Computed values

Crystal & Space group & Case & Method & Remark & Result & lab value \\
\hline
tetragonal Cu$_{3}$Ag & #139 & - & EAM (force field) & without LO-TO splitting & highest-frequency Γ mode without LO–TO splitting 228 cm-1 & - \\
orthorhombic Pb$_{3}$Hg$_{3}$SeTe$_{5}$ & #25 & on the lattice of Cd3Hg3SeTe5 & PBE0 & - & theoretical smallest direct gap 1.708 eV & - \\
tetragonal GaAl$_{5}$Sb$_{6}$ & #115 & - & B1WC & - & theoretical smallest direct gap 1.667 eV & - \\
tetragonal TiSi$_{4}$C$_{5}$ & #119 & - & GFN1-xTB (tight binding) & doubtful & electron effective mass m* 5.24 m_e & - \\
rhombohedral NaMgZnBO$_{3}$Br$_{2}$ & #146 & - & SevenNet-l3i5 (machine-learned potential) & without LO-TO splitting & highest-frequency Γ mode without LO–TO splitting 1222 cm-1 & - \\
Ti5VC3N3 & P3m1 & - & SG4 & - & V/N 9.4 A^3/atom & - \\
delta-AuSn & P63/mmc & -1% uniaxial strain along [0001] & GAM & - & V/N 25.8 A^3/atom & unstrained AuSn (P63/mmc): volume = 22.35 Å³/atom (diffraction) \\
SrCaBiSbO6 & R3 & - & r2SCAN meta-GGA & - & theoretical electronic band gap 2.92 eV & - \\
orthorhombic Co$_{4}$HfNbSi$_{4}$ & #65 & +2.4% uniaxial strain along [100], other dimensions held & rSCAN & - & theoretical electronic band gap 0.00 eV & - \\
rhombohedral ordered SnS$_{0.25}$Te$_{0.75}$ & #166 & +2% uniaxial strain along [11-20] & r2SCAN meta-GGA & - & unit cell dimension c 42.61 angstrom; crystallographic density D$_{x}$ 6.085 g/cm³; average nearest-neighbor distance ⟨d$_{NN}$⟩ 3.077 angstrom; minimum first-shell distance around S 2.931 angstrom; maximum first-shell S–neighbour separation r$_{max}$ 2.985 angstrom; average lateral strain -0.669 % & - \\
tetragonal CsCdP & #129 & - & DFT (PBEsol) & - & theoretical smallest direct gap 0.407 eV & - \\
tetragonal Ru$_{2}$Cu$_{3}$ & #139 & - & DFT (PBEsol) & - & wavenumber of the lowest-lying optical phonon at the Brillouin zone centre (negative if imaginary) 91.60 cm-1 & - \\